{"formula": "Ca1 Pb5", "sg": "#164", "xc": "r²SCAN", "volume [Å³/atom]": 30.3}
{"formula": "Mg1 O8 Ti1 V2", "sg": "#2", "xc": "r2SCAN+U", "volume [Å³/atom]": 11.7}
{"formula": "Hf4Ni4GaGe2Sb", "sg": "I-42m", "xc": "r²SCAN", "volume [Å³/atom]": 17.0}
{"formula": "Be2SnGeP4", "sg": "I-4", "xc": "HSE", "volume [Å³/atom]": 18.5}
{"formula": "Li3CdGeP3", "sg": "Cc", "xc": "r²SCAN", "volume [Å³/atom]": 18.5}
{"formula": "Ba1 Li2 S4 Sn1", "sg": "#121", "xc": "r2SCAN+rVV10", "volume [Å³/atom]": 23.6}
{"formula": "C2 Si1 Ti3", "sg": "#194", "xc": "r²SCAN", "volume [Å³/atom]": 12.0, "experiment": "volume 11.96 Å³/atom (diffraction)"}
{"formula": "Hf3 O16 Th1 Zr4", "sg": "#119", "xc": "HSE", "volume [Å³/atom]": 11.6}
{"formula": "P4 Pd3 S2", "sg": "#14", "xc": "r2SCAN+rVV10", "volume [Å³/atom]": 17.7}
{"formula": "Au6 Li1 Y2", "sg": "#139", "xc": "r²SCAN", "volume [Å³/atom]": 19.7}
{"formula": "Mn2 O6 Pd1", "sg": "#62", "xc": "r2SCAN+U", "volume [Å³/atom]": 10.4}
{"formula": "ZrTiO4", "sg": "P2/c", "xc": "r²SCAN", "volume [Å³/atom]": 10.6}
{"formula": "Cu2 Ge1 O3", "sg": "#59", "xc": "r2SCAN+U+rVV10", "volume [Å³/atom]": 11.2}
{"formula": "In2 P2 Sr1", "sg": "#194", "xc": "r²SCAN", "volume [Å³/atom]": 26.4, "experiment": "volume 25.86 Å³/atom (90 K, diffraction)"}
{"formula": "Na1 O6 Sb1 Te1", "sg": "#102", "xc": "r2SCAN+rVV10", "volume [Å³/atom]": 11.6}
{"formula": "Ca1 N4 Ti3", "sg": "#166", "xc": "r²SCAN", "volume [Å³/atom]": 10.4}